Calculations on BaFe₂S₄ in I4/m with LDA yield a lattice constant a of 7.273 Å, a lattice constant c of 4.953 Å, a density of 4.782 g/cm³, a mean distance to the nearest neighbour of 2.246 Å and a shortest distance between two atoms of 2.090 Å. Calculations on a Sb-for-S substitution (next to 3 Re) in SnReS₄ in P6̄m2 (1 in 16) with PBE+D3(BJ) yield a lattice constant a of 3.422 Å, a lattice constant c of 11.69 Å, a mean distance from the doped site to its 3 nearest neighbours of 2.791 Å and a change in volume per atom of 0.756 %. With PBE, we obtain for a C-for-N substitution (site 3 of 3) in In₂Ga₄N₃As₃ in P3m1 (16.7% C) a lattice constant a of 3.708 Å, a lattice constant c of 18.93 Å, a mean distance from the doped site to its 4 nearest neighbours of 2.175 Å and a change in volume per atom of -0.649 %. Calculations on an atomically thin sheet of Ta₂CS₂ with r2SCAN yield a lattice constant a of 3.287 Å, a lattice constant b of 5.695 Å, a mean distance to the nearest neighbour of 2.334 Å, a height between the outermost atoms of 5.574 Å and a mean distance from Ta to its 6 nearest neighbours of 2.361 Å. Calculations on a C-for-N substitution (site 3 of 3) in Sc₄AlN₅ in R3̄m (1 in 20) with PBEsol yield a lattice constant a of 3.111 Å, a lattice constant c of 38.06 Å, a mean distance from the doped site to its 6 nearest neighbours of 2.240 Å and a change in volume per atom of 0.575 %. With PBEsol, we obtain for a Mo-for-Nb substitution in Li₂NbAsO₆ in R3 (1 in 4) a lattice constant a of 5.054 Å, a lattice constant c of 14.00 Å, a mean distance from the doped site to its 6 nearest neighbours of 1.956 Å and a change in volume per atom of 0.384 %. With PBEsol, we obtain for a thin film exposing the (100) face of Y₂O₃ (about 11 Å thick) a lattice constant a of 3.471 Å, a lattice constant b of 8.558 Å, a mean distance to the nearest neighbour of 2.210 Å and a height between the outermost atoms of 10.28 Å. With PBE, we obtain for LaNi2P2 in I4/mmm a lattice constant a of 4.009 Å, a lattice constant c of 9.650 Å, a density of 6.813 g/cm³, a mean distance to the nearest neighbour of 2.470 Å and a shortest distance between two atoms of 2.311 Å. In the lab, LaNi2P2 (I4/mmm) shows a = 4.01, c = 9.604 Å (295 K, X-ray diffraction). With PBEsol, we obtain for Hf₂CO in R3̄m a lattice constant a of 3.223 Å and a lattice constant c of 15.85 Å. Calculations on a Cl-for-O substitution (site 2 of 4) in Ba₂SrZr₂SnO₉ in Cmmm (1 in 18) with PBE yield a lattice constant a of 6.188 Å, a lattice constant b of 18.49 Å, a lattice constant c of 4.182 Å, a mean distance from the doped site to its 2 nearest neighbours of 2.638 Å and a change in volume per atom of 8.168 %. Calculations on substitutional P (site 2 of 4) in type-VIII clathrate Si (2.17% P) with PBE yield a lattice constant a of 10.10 Å, a mean distance from the doped site to its 4 nearest neighbours of 2.358 Å and a change in volume per atom of -0.593 %. With LDA, we obtain for Si substituting for N in wurtzite InN in P63mc (25% Si) a lattice constant a of 3.548 Å, a lattice constant c of 6.285 Å, a mean distance from the doped site to its 4 nearest neighbours of 2.560 Å and a change in volume per atom of 13.84 %. Calculations on a Hg-for-Ga substitution (site 2 of 4) in Ga₄Al₂As₅N in Pm (1 in 8) with r2SCAN yield a lattice constant a of 6.689 Å, a lattice constant b of 3.858 Å, a lattice constant c of 9.586 Å, a mean distance from the doped site to its 4 nearest neighbours of 2.553 Å and a change in volume per atom of 1.515 %. Calculations on WTe₂ in Pmn2₁ with PBE+D3(BJ) yield a lattice constant a of 3.488 Å, a lattice constant b of 6.265 Å and a lattice constant c of 13.60 Å. Measurements on WTe2 (Pmn21) find a = 3.496, b = 6.282, c = 14.073 Å (orthorhombic Td, earlier experimental lattice parameter, on the paper's own axes). With PBEsol, we obtain for TaNbN2 in Pmma a lattice constant a of 5.533 Å, a lattice constant b of 2.952 Å and a lattice constant c of 5.113 Å. Calculations on Se substituting for O (site 2 of 2) in Al2CO in Ima2 (1 in 8) with PBE yield a lattice constant a of 6.478 Å, a lattice constant b of 6.519 Å, a lattice constant c of 9.298 Å, a mean distance from the doped site to its 4 nearest neighbours of 2.356 Å and a change in volume per atom of 5.726 %.